DFT results

[HSE06] CuIrO2 (space group R-3m): computed minimum direct energy gap = 2.98 eV
[r2SCAN] ScCuS2 (space group P3m1, No. 156): computed minimum direct energy gap = 1.73 eV; vs expt.: smallest direct gap = 2.3 eV (optical absorption)
[HSE06] OsAsS (space group P21, No. 4): computed minimum direct energy gap = 2.35 eV, computed Eg (with SOC) = 1.95 eV; vs expt.: OsAsS (P21/c): band gap = 1.3 eV (powder, 300 K, optical)
[HSE06] Ga5TlTe8 (space group I-4m2, No. 119): computed minimum direct energy gap = 1.17 eV